[HISS] TiMo7 (P4/mmm, tetragonal) (remark: doubtful: the k-mesh, or the interpolation on it, may be too coarse): density of states within about 0.2 eV of the Fermi energy = 0.359 states/eV per atom
[r2SCAN-L] HfPb2GeO8 (Pmmm), on the lattice of HfSn2GeO8: computed electronic band gap = 0.7 eV
[SevenNet-l3i5 (machine-learned potential)] NaScCdCl6 (P3, trigonal): volume = 23 A^3/atom
[SevenNet-l3i5 (machine-learned potential)] MnInAl (P4_2/mmc, tetragonal) (remark: not the ground state): volume = 19 A^3/atom
[WC] ZnInPTe (R3m, rhombohedral): computed electronic band gap = 0.3 eV
[PBEsol] Nb3Cu2 (I4/mmm, tetragonal) (remark: without LO-TO splitting): highest Γ-point phonon frequency = 254 cm⁻¹
[HSE06] Lu6CoRhNi4 (I4/mmm): computed electronic band gap = 0.0 eV
[PBEsol] PdSnIn2 (Cmmm, orthorhombic): formation enthalpy = -0.1 eV/atom
[r²SCAN] K5LiO2Po (P4/mmm, tetragonal): computed minimum direct energy gap = 1.300 eV
[optB88-vdW] BaCuSn3 (I4mm, tetragonal), +0.5% equibiaxial strain in (100): density of states within about 0.2 eV of the Fermi energy = 0.300 states/eV per atom, strain energy = 0.105 meV per atom, mean in-plane stress σ∥ (positive = tensile) = 0.228 GPa
[PET-OMAD-S (machine-learned potential)] RbTaSCl4 (C2, monoclinic), +2% equibiaxial strain in (010): volume = 28 A^3/atom
[GAM] LiSrP (P-6m2, hexagonal) (remark: doubtful): mean electronic dielectric constant ε∞ = 9.406, mean long-wavelength refractive index = 3.067
[r²SCAN] Mg3CuGa2Al3 (P-62m): phonon resistivity ρph perpendicular to c at T = 300 K = 10.19 μΩ·cm, c-axis ρe-ph at 300 K = 7.126 μΩ·cm, electron-phonon mass enhancement parameter λ = 0.310, mean free path of electrons at 300 K = 15.33 nm
[HSE06] Zn3Ga2 (P-3m1): softest optical mode frequency at q = 0 (negative if unstable) = 64.77 cm⁻¹
[PBEsol] Zn3Si (Cmmm, orthorhombic) (remark: without LO-TO splitting): highest Γ-point phonon frequency = 234 cm⁻¹
[LAK] RbGeO6I (P312, trigonal): computed minimum direct energy gap = 3.644 eV
[PBEsol] In2SnPb (I-4m2, tetragonal), -2% strain applied along the [010] axis (remark: without LO-TO splitting): highest Γ-point phonon frequency = 106 cm⁻¹
[LDA] Ge3Si2C (P3m1, trigonal): formation enthalpy = 0.4 eV/atom
[r²SCAN] La4Ag3Zn (P4/mmm, tetragonal), under 8 GPa pressure: softest optical mode frequency at q = 0 (negative if unstable) = 42.73 cm⁻¹
[HSE06] Si4CGe3 (Amm2, orthorhombic): volume = 18 A^3/atom
[WC] V4AuAlC2 (P-6m2, hexagonal) (remark: doubtful: it includes the strain energy of another functional's geometry): formation enthalpy = -0.5 eV/atom
[r²SCAN] Ge9C (R3m, rhombohedral), -0.8% strain applied along the [0001] axis: unit cell dimension a = 3.889 Å, c lattice constant = 47.18 Å, mass per unit volume = 5.367 g cm⁻³, mean nearest-neighbour (NN) spacing = 2.311 Å, d_min(Ge–first shell) = 1.981 Å, first-shell Ge bond distance (max.) = 2.441 Å
[rev-vdW-DF2] Cd2Sn2SeTe3 (R3m), on the lattice of Pb2Sn2SeTe3 (remark: doubtful: the cells may differ in a second way, such as a distortion that only some of them made, so their differences needn't come from the stated change): density of states within about 0.2 eV of the Fermi energy = 0.061 states/eV per atom
[LDA] ordered Hg0.75Zn0.25Te (Pm, monoclinic): volume = 32 A^3/atom
[PET-OMat-S (machine-learned potential)] RhSn2 (I4/mcm): volume = 20 A^3/atom; vs experimental value: volume 19.37 Å³/atom (diffraction)
[vdW-DF3-opt1] SiC (Cmmm): volume = 15 A^3/atom; vs experimental value: SiC (R3m): volume 10.33 Å³/atom (diffraction)
[LDA] NbCoSi (F-43m, cubic), +1.5% strain applied along the [111] axis: strain energy = 2.882 meV per atom, σ (uniaxial, tension positive) = 4.368 GPa
[PBEsol] ordered In0.75Al0.25Sb0.25As0.75 (R3m, rhombohedral): softest optical mode frequency at q = 0 (negative if unstable) = 34.00 cm⁻¹
[PBEsol] BaSrZnB2O6 (Cm): transverse elastic wave velocity in the polycrystal = 2.745 km/s, θD from elastic constants = 400.2 K
[HSE06+D3(BJ)] HfMoS3Te (P3m1, trigonal), under 1 GPa pressure: computed electronic band gap = 0.0 eV
[optB86b-vdW] ordered Ta1.5Nb2.5Au (Amm2, orthorhombic), under 8 GPa pressure: density of states within about 0.2 eV of the Fermi energy = 0.882 states/eV per atom
[PBEsol] Hf2ZrTaN4 (Pmm2, orthorhombic): formation enthalpy = -1.7 eV/atom